{"compound": "Cs2TiS3", "space_group": "Cmcm", "method": "HSE06 hybrid DFT", "calculated least direct gap [eV]": 2.23}
{"compound": "Li2CaTiO4", "space_group": "I-42m", "method": "GGA-PBE", "calculated least direct gap [eV]": 4.52}
{"compound": "Ti2O3(C2O4)", "space_group": "C2/m", "method": "r2SCAN+D4", "calculated least direct gap [eV]": 3.03}
{"compound": "6R-PbI2", "space_group": "R-3m", "expt.": "PbI2 (P-3m1): band gap 2.32 eV (298 K, direct)", "method": "HSE06 hybrid DFT", "calculated least direct gap [eV]": 2.95}
{"compound": "Tl2ZrTeO6", "space_group": "Fm-3m", "method": "HSE06 hybrid DFT", "calculated least direct gap [eV]": 1.77}
{"compound": "IrTeI", "space_group": "P3m1", "method": "r2SCAN+rVV10", "calculated least direct gap [eV]": 1.18}
{"compound": "calcium thioaluminate", "space_group": "I-4", "expt.": "CaAl2S4 (Fddd): optical gap 4.83 eV (at 13 K, by optical absorption, on a single crystal)", "method": "r2SCAN meta-GGA", "calculated least direct gap [eV]": 4.67}
{"compound": "Sr4Ga3Al3O12Te", "space_group": "P-43n", "method": "r2SCAN meta-GGA", "calculated least direct gap [eV]": 2.99}